Computed values

HfTiSe2Te2, 2D form | PBEsol (remark: doubtful) | density of states within about 0.2 eV of the Fermi level: 0.287 states/eV per atom
Ni4GeSi [P-6m2] | PW91 | density of states within about 0.2 eV of the Fermi level: 0.601 states/eV per atom
PdNiSi [P3m1] | revTPSS | density of states within about 0.2 eV of the Fermi level: 0.415 states/eV per atom
W4CoAg [R-3m] | PBEsol | density of states within about 0.2 eV of the Fermi level: 1.004 states/eV per atom | spin polarisation near the Fermi level: -3.26 % | largest spin moment on one atom: 0.269 μB
FePt [Pm-3m] | PBEsol (remark: not the ground state) | density of states within about 0.2 eV of the Fermi level: 1.388 states/eV per atom | mean Fermi velocity: 3.079 10⁵ m/s | spin polarisation near the Fermi level: -81.76 % | largest spin moment on one atom: 2.932 μB; vs experimental value: FePt (P4/mmm): ordered moment 2.8 μB (for Fe)
ordered Cd0.5Zn0.5Te [R-3m] | PBEsol | density of states within about 0.2 eV of the Fermi level: 0.463 states/eV per atom | mean Fermi velocity: 5.783 10⁵ m/s
PtSeTe [P3m1] | SCAN | density of states within about 0.2 eV of the Fermi level: 0.281 states/eV per atom | mean Fermi velocity: 4.995 10⁵ m/s
Au4Zn [R-3m] | PBE+D3(BJ) | density of states within about 0.2 eV of the Fermi level: 0.299 states/eV per atom
RuNiGeSi [P21/m], on the lattice of CoNiGeSi | PBE | density of states within about 0.2 eV of the Fermi level: 0.411 states/eV per atom
Li2AgSn [F-43m] | PBEsol | density of states within about 0.2 eV of the Fermi level: 0.260 states/eV per atom | mean Fermi velocity: 10.22 10⁵ m/s | Drude plasma energy (mean over directions): 6.593 eV | resistivity times mean free path, ρλ (mean over directions): 11.92 10⁻¹⁶ Ω m²
CrWN2 [P-3m1], -2% strain applied along the [0001] axis | PBE (remark: doubtful) | density of states within about 0.2 eV of the Fermi level: 0.642 states/eV per atom | mean Fermi velocity: 4.501 10⁵ m/s | energy relative to the unstrained cell: 8.131 meV/atom | uniaxial stress, positive in tension: -13.97 GPa
Ni4GeSi3 [R3], -1% biaxial strain in the (0001) plane | PBE | density of states within about 0.2 eV of the Fermi level: 0.369 states/eV per atom | energy relative to the unstrained cell: 1.814 meV/atom | mean in-plane stress, positive in tension: -2.436 GPa
MoN [P63/mmc] | r2SCAN+D3(BJ) | density of states within about 0.2 eV of the Fermi level: 0.348 states/eV per atom | energy relative to the P63mc structure: 12.00 meV/atom
HfCrN2 [P-3m1], in the HfMoN2 lattice | PBEsol | density of states within about 0.2 eV of the Fermi level: 0.557 states/eV per atom | mean Fermi velocity: 2.550 10⁵ m/s | spin polarisation near the Fermi level: 8.72 % | largest spin moment on one atom: 2.086 μB
Al2Bi2Te3 [R-3m] | LDA (VWN) | density of states within about 0.2 eV of the Fermi level: 0.277 states/eV per atom
Ti2SiGe [Pmmm], -1.5% biaxial strain in the (001) plane | PBE | density of states within about 0.2 eV of the Fermi level: 0.610 states/eV per atom | mean Fermi velocity: 3.443 10⁵ m/s | energy relative to the unstrained cell: 5.770 meV/atom | mean in-plane stress, positive in tension: -3.768 GPa
Zr3Mo3Si2 [R32], biaxially strained by -1% in the (0001) plane | PBEsol | density of states within about 0.2 eV of the Fermi level: 1.091 states/eV per atom | energy relative to the unstrained cell: 3.157 meV/atom | mean in-plane stress, positive in tension: -2.866 GPa
B4N3As [Pmm2] | SCAN | density of states within about 0.2 eV of the Fermi level: 0.014 states/eV per atom
Sn3Sb2 [Pn-3m], biaxially strained by +2% in the (001) plane | WC (remark: doubtful: the k-mesh, or the interpolation on it, may be too coarse) | density of states within about 0.2 eV of the Fermi level: 0.342 states/eV per atom
RuSi2 [Fm-3m], in the CoSi2 lattice | PW91 | density of states within about 0.2 eV of the Fermi level: 0.606 states/eV per atom | mean Fermi velocity: 6.491 10⁵ m/s
TiMo3N2 [Imm2] | BLYP | density of states within about 0.2 eV of the Fermi level: 0.386 states/eV per atom
Ti2MnSn [Fm-3m] | PBE (remark: doubtful) | density of states within about 0.2 eV of the Fermi level: 1.394 states/eV per atom | mean Fermi velocity: 1.557 10⁵ m/s | elastic constant C11: 124.6 GPa | elastic constant C12: 149.6 GPa | elastic constant C44: -11.10 GPa
ordered Ge0.125Si0.875 [R3] | LDA | density of states within about 0.2 eV of the Fermi level: 0.107 states/eV per atom
CuSn2ZnO4 [P4mm], 8 GPa | r2SCAN+rVV10 | density of states within about 0.2 eV of the Fermi level: 0.201 states/eV per atom
CrCoCuPb [F-43m] | WC (remark: doubtful) | density of states within about 0.2 eV of the Fermi level: 1.311 states/eV per atom | mean Fermi velocity: 2.152 10⁵ m/s | spin polarisation near the Fermi level: 56.54 % | largest spin moment on one atom: 3.164 μB
TiNbAlC [P-3m1] | SCAN | density of states within about 0.2 eV of the Fermi level: 0.287 states/eV per atom
Hf2TaMoSi4 [Pmm2] | AM05 | density of states within about 0.2 eV of the Fermi level: 0.433 states/eV per atom
Ni3Au3Sn2 [R-3m] | PBEsol | density of states within about 0.2 eV of the Fermi level: 0.458 states/eV per atom
WTiV2Si4 [Pmm2] | r²SCAN | density of states within about 0.2 eV of the Fermi level: 0.436 states/eV per atom
B2 RuAl [Pm-3m] | PBE | density of states within about 0.2 eV of the Fermi level: 0.805 states/eV per atom | mean Fermi velocity: 5.487 10⁵ m/s | shear modulus (Hill average): 108.2 GPa | Young's modulus (Hill average): 276.1 GPa | elastic constant C11: 320.2 GPa | elastic constant C12: 147.6 GPa; vs experimental value: shear modulus 106 GPa (polycrystal, experimental column of Table 8), Young's modulus 267 GPa (B2)
cubic Ni4N | r²SCAN | density of states within about 0.2 eV of the Fermi level: 1.280 states/eV per atom | spin polarisation near the Fermi level: -65.74 % | largest spin moment on one atom: 0.763 μB
NiW3 [Fm-3m], in the TaW3 lattice | PBE | density of states within about 0.2 eV of the Fermi level: 1.140 states/eV per atom | mean Fermi velocity: 1.944 10⁵ m/s | largest spin moment on one atom: 0.001 μB